DFT results

[HSE06] NaAgAs₂S₄ in P1, #1: calculated smallest direct band-gap energy Eg,dir = 1.86 eV
[r2SCAN+U] LaBi3Fe4O12 in R3: calculated smallest direct band-gap energy Eg,dir = 2.54 eV
[HSE06] O3-NaVS₂: calculated smallest direct band-gap energy Eg,dir = 1.79 eV
[HSE06] LaLuSe₃ in Pnma, #62: calculated smallest direct band-gap energy Eg,dir = 0.99 eV
[HSE06] LaIrH₆ in R3̄m, #166: calculated smallest direct band-gap energy Eg,dir = 4.03 eV, calculated Eg (with SOC) = 3.33 eV
[HSE06] LuHf₂TaO₈ in P1, #1: calculated smallest direct band-gap energy Eg,dir = 5.30 eV
[r2SCAN] SrPdB₂O₅ in C2, #5: calculated smallest direct band-gap energy Eg,dir = 2.04 eV
[PBE] BaSiO₂(OH)₂ in Fdd2, #43: calculated smallest direct band-gap energy Eg,dir = 4.95 eV
[HSE06] TlPrTe2 in R-3m (remark: 4f levels left out): calculated smallest direct band-gap energy Eg,dir = 1.91 eV
[HSEsol] KInTe in Cmcm, #63: calculated smallest direct band-gap energy Eg,dir = 0.35 eV, calculated Eg (with SOC) = 0.32 eV, ρ = 4.39 g/cm3, energy above the lowest-energy combination of other phases = -2 meV per atom
[r2SCAN+D4] (CNCl)₂(CO₂) in C2/m, #12: calculated smallest direct band-gap energy Eg,dir = 6.49 eV
[r2SCAN] CuFeF₆ in P2₁/m, #11: calculated smallest direct band-gap energy Eg,dir = 1.20 eV
[PBE] CsEuCl₃ in Pnma, #62: calculated smallest direct band-gap energy Eg,dir = 0.87 eV; vs measured: CsEuCl3 (P4/mbm): optical gap = 2.91 eV (powder, diffuse reflectance)
[HSE06] NaAgPb₂F₆ in R3, #146: calculated smallest direct band-gap energy Eg,dir = 4.91 eV
[HSE06] Rb2AgBiI6 in P-3: calculated smallest direct band-gap energy Eg,dir = 3.08 eV
[r2SCAN+rVV10] Ca₄Se₃Cl₂ in C2/m, #12: calculated smallest direct band-gap energy Eg,dir = 3.43 eV